DFT results

crystal, space group, case, functional, remark, result, measured
Pt3CaSi2, P6/mmm, at the lattice parameters of CaNi3Si2, SevenNet-l3i5 (machine-learned potential), -, C44 95.86 GPa; Poisson's ratio (Voigt–Reuss–Hill average) 0.357; longitudinal wave velocity of the polycrystalline aggregate 6.035 km s⁻¹; vt (polycrystal) 2.844 km s⁻¹; Debye temperature from elastic wave velocities 395.0 K, -
GaCu2AuHf4, R-3m, -, MACE-MPA-0 (machine-learned potential), -, C44 26.03 GPa; Poisson's ratio (Voigt–Reuss–Hill average) 0.378; longitudinal wave velocity of the polycrystalline aggregate 3.610 km s⁻¹; vt (polycrystal) 1.601 km s⁻¹; Debye temperature from elastic wave velocities 205.4 K, -
Ag2PdY3, P4/mmm, -, MACE-MPA-0 (machine-learned potential), -, C44 30.59 GPa; Poisson's ratio (Voigt–Reuss–Hill average) 0.308; longitudinal wave velocity of the polycrystalline aggregate 3.935 km s⁻¹; vt (polycrystal) 2.072 km s⁻¹; Debye temperature from elastic wave velocities 240.7 K, -
VZr2Si2, P4/mbm, -, PET-OMAD-S (machine-learned potential), -, C44 114.9 GPa; Poisson's ratio (Voigt–Reuss–Hill average) 0.265; longitudinal wave velocity of the polycrystalline aggregate 6.564 km s⁻¹; vt (polycrystal) 3.710 km s⁻¹; Debye temperature from elastic wave velocities 482.1 K, -
Ga2ZnCuY4, R-3m, -, PET-OMat-S (machine-learned potential), -, C44 30.52 GPa; Poisson's ratio (Voigt–Reuss–Hill average) 0.271; longitudinal wave velocity of the polycrystalline aggregate 4.361 km s⁻¹; vt (polycrystal) 2.443 km s⁻¹; Debye temperature from elastic wave velocities 286.9 K, -
CoNiAl, P3m1, -, PET-OMat-S (machine-learned potential), -, C44 72.80 GPa; Poisson's ratio (Voigt–Reuss–Hill average) 0.302; longitudinal wave velocity of the polycrystalline aggregate 5.983 km s⁻¹; vt (polycrystal) 3.185 km s⁻¹; Debye temperature from elastic wave velocities 461.1 K, -
ScGaIn4N6, P3, -, GFN1-xTB (tight binding), -, C44 17.98 GPa; Poisson's ratio (Voigt–Reuss–Hill average) 0.344; longitudinal wave velocity of the polycrystalline aggregate 4.112 km s⁻¹; vt (polycrystal) 2.003 km s⁻¹; Debye temperature from elastic wave velocities 279.8 K, -
CaCoAgSi2, I-4m2, -, SevenNet-0 (machine-learned potential), -, C44 24.96 GPa; Poisson's ratio (Voigt–Reuss–Hill average) 0.367; longitudinal wave velocity of the polycrystalline aggregate 4.939 km s⁻¹; vt (polycrystal) 2.264 km s⁻¹; Debye temperature from elastic wave velocities 293.1 K, -
InNiTlF6, P312, -, CHGNet 0.3.0 (machine-learned potential), -, C44 9.42 GPa; Poisson's ratio (Voigt–Reuss–Hill average) 0.367; longitudinal wave velocity of the polycrystalline aggregate 3.031 km s⁻¹; vt (polycrystal) 1.389 km s⁻¹; Debye temperature from elastic wave velocities 177.9 K, -
Mn2AgSbTe4, I-42m, -, SevenNet-l3i5 (machine-learned potential), not the ground state, C44 5.87 GPa; Poisson's ratio (Voigt–Reuss–Hill average) 0.412; longitudinal wave velocity of the polycrystalline aggregate 2.763 km s⁻¹; vt (polycrystal) 1.068 km s⁻¹; Debye temperature from elastic wave velocities 111.5 K, -
EuMgBi2, I4/mmm, -, GGA-PBEsol, -, C44 28.91 GPa; largest atomic spin magnetic moment 6.835 μ_B; Poisson's ratio (Voigt–Reuss–Hill average) 0.222; longitudinal wave velocity of the polycrystalline aggregate 2.926 km s⁻¹; vt (polycrystal) 1.749 km s⁻¹; Debye temperature from elastic wave velocities 188.1 K, -
AlCo2Mn2Ti2Ge, P-4m2, -, r²SCAN, doubtful, C44 93.88 GPa; largest atomic spin magnetic moment 3.325 μ_B, -
Fe2LaGe, P63/mmc, -, PET-OMat-S (machine-learned potential), -, C44 17.48 GPa; Poisson's ratio (Voigt–Reuss–Hill average) 0.334; longitudinal wave velocity of the polycrystalline aggregate 4.423 km s⁻¹; vt (polycrystal) 2.208 km s⁻¹; Debye temperature from elastic wave velocities 274.8 K, -
cubic perovskite NpBaO3, -, -, r²SCAN, doubtful, C44 61.62 GPa; Poisson's ratio (Voigt–Reuss–Hill average) 0.287; longitudinal wave velocity of the polycrystalline aggregate 5.215 km s⁻¹; vt (polycrystal) 2.852 km s⁻¹; Debye temperature from elastic wave velocities 367.6 K, -
Fe2ScBa3O9, P-3m1, -, CHGNet 0.3.0 (machine-learned potential), -, C44 42.36 GPa; Poisson's ratio (Voigt–Reuss–Hill average) 0.304; longitudinal wave velocity of the polycrystalline aggregate 5.295 km s⁻¹; vt (polycrystal) 2.810 km s⁻¹; Debye temperature from elastic wave velocities 392.0 K, -
GaIn5P5As, P3m1, -, GFN1-xTB (tight binding), -, C44 21.13 GPa; Poisson's ratio (Voigt–Reuss–Hill average) 0.333; Vickers hardness (empirical model) 3.750 GPa; longitudinal wave velocity of the polycrystalline aggregate 4.615 km s⁻¹; vt (polycrystal) 2.309 km s⁻¹; Debye temperature from elastic wave velocities 260.5 K, -
Al2Rh5U, I4/mmm, -, MACE-MPA-0 (machine-learned potential), -, C44 80.86 GPa; Poisson's ratio (Voigt–Reuss–Hill average) 0.330; longitudinal wave velocity of the polycrystalline aggregate 5.259 km s⁻¹; vt (polycrystal) 2.648 km s⁻¹; Debye temperature from elastic wave velocities 358.9 K, -
NiNb, P4/mmm, -, MACE-MPA-0 (machine-learned potential), -, C44 91.63 GPa; Poisson's ratio (Voigt–Reuss–Hill average) 0.355; longitudinal wave velocity of the polycrystalline aggregate 5.582 km s⁻¹; vt (polycrystal) 2.650 km s⁻¹; Debye temperature from elastic wave velocities 364.6 K, -
Cd2CuV, P4/mmm, at the lattice parameters of VCuGa2, GGA-PBEsol, "doubtful: a control may not isolate what it is meant to, or may not be quite as described", C44 165.3 GPa, -
Zn4Li3Mn, P4/mmm, -, MACE-MPA-0 (machine-learned potential), -, C44 43.26 GPa; Poisson's ratio (Voigt–Reuss–Hill average) 0.286; longitudinal wave velocity of the polycrystalline aggregate 3.823 km s⁻¹; vt (polycrystal) 2.093 km s⁻¹; Debye temperature from elastic wave velocities 283.8 K, -
MnFe2Co, I4/mmm, -, SevenNet-l3i5 (machine-learned potential), -, C44 131.7 GPa; Poisson's ratio (Voigt–Reuss–Hill average) 0.389; longitudinal wave velocity of the polycrystalline aggregate 5.534 km s⁻¹; vt (polycrystal) 2.359 km s⁻¹; Debye temperature from elastic wave velocities 354.5 K, -
IrLi4O4, I4/m, -, r²SCAN, not the ground state, C44 32.00 GPa; largest atomic spin magnetic moment 1.470 μ_B; Poisson's ratio (Voigt–Reuss–Hill average) 0.315; longitudinal wave velocity of the polycrystalline aggregate 4.530 km s⁻¹; vt (polycrystal) 2.352 km s⁻¹; Debye temperature from elastic wave velocities 359.0 K, -
MnRu2Sb, Fm-3m, -, HISS, -, C44 134.1 GPa; largest atomic spin magnetic moment 4.265 μ_B; Poisson's ratio (Voigt–Reuss–Hill average) 0.258; longitudinal wave velocity of the polycrystalline aggregate 6.060 km s⁻¹; vt (polycrystal) 3.462 km s⁻¹; Debye temperature from elastic wave velocities 466.7 K, "ordered moment = 4.4 μB (for Mn, neutron diffraction)"
Ni7Ge2Si2, P3m1, -, MACE-MPA-0 (machine-learned potential), -, C44 37.40 GPa; Poisson's ratio (Voigt–Reuss–Hill average) 0.364; longitudinal wave velocity of the polycrystalline aggregate 5.478 km s⁻¹; vt (polycrystal) 2.532 km s⁻¹; Debye temperature from elastic wave velocities 369.5 K, -
Co3Fe2Ni2, R3m, -, SevenNet-0 (machine-learned potential), -, C44 36.87 GPa; Poisson's ratio (Voigt–Reuss–Hill average) 0.356; longitudinal wave velocity of the polycrystalline aggregate 5.326 km s⁻¹; vt (polycrystal) 2.517 km s⁻¹; Debye temperature from elastic wave velocities 379.6 K, -
Ru2CoLa6Ba3, P-31m, -, MACE-MPA-0 (machine-learned potential), -, C44 8.30 GPa; Poisson's ratio (Voigt–Reuss–Hill average) 0.317; longitudinal wave velocity of the polycrystalline aggregate 2.546 km s⁻¹; vt (polycrystal) 1.317 km s⁻¹; Debye temperature from elastic wave velocities 130.0 K, -
HfRh, P4/mmm, on the lattice of TaRh, GGA-PBEsol, -, C44 60.88 GPa; vt (polycrystal) 1.893 km s⁻¹; Debye temperature from elastic wave velocities 256.3 K, "unstrained HfRh (phase not stated): Debye temperature = 270 K (calorimetric, annealed 3 h at 1600 °C, low-temperature specific heat)"
CuAuY2, Fm-3m, -, r²SCAN, -, C44 36.02 GPa; Poisson's ratio (Voigt–Reuss–Hill average) 0.321; longitudinal wave velocity of the polycrystalline aggregate 4.010 km s⁻¹; vt (polycrystal) 2.060 km s⁻¹; Debye temperature from elastic wave velocities 245.2 K, -
TaB, Fm-3m, on the lattice of TaC, AM05, -, C44 152.7 GPa; Poisson's ratio (Voigt–Reuss–Hill average) 0.253; longitudinal wave velocity of the polycrystalline aggregate 6.726 km s⁻¹; vt (polycrystal) 3.865 km s⁻¹; Debye temperature from elastic wave velocities 576.1 K, -
TaNb4C4, I4/m, -, MACE-MPA-0 (machine-learned potential), -, C44 118.0 GPa; Poisson's ratio (Voigt–Reuss–Hill average) 0.274; longitudinal wave velocity of the polycrystalline aggregate 7.152 km s⁻¹; vt (polycrystal) 3.991 km s⁻¹; Debye temperature from elastic wave velocities 571.2 K, -
CoFe2LuC, P4/mmm, at the lattice parameters of ScFe2CoC, HSE, "doubtful: a control may not isolate what it is meant to, or may not be quite as described", C44 -200.0 GPa; largest atomic spin magnetic moment 2.683 μ_B, -
Zn2AgSc, Fm-3m, -, LDA, -, C44 94.10 GPa; Poisson's ratio (Voigt–Reuss–Hill average) 0.320; longitudinal wave velocity of the polycrystalline aggregate 4.808 km s⁻¹; vt (polycrystal) 2.476 km s⁻¹; Debye temperature from elastic wave velocities 333.4 K, -